DFT results

## InBr₃ (C2/m, no. 12)
B3LYP results
remark: it relaxed far from the starting structure
volume: 56.5 Å³/atom
expt.: volume 30.33 Å³/atom (diffraction)

## HoNiSb (F4̄3m, no. 216)
MS2 results
volume: 20.2 Å³/atom
expt.: volume 20.74 Å³/atom (diffraction)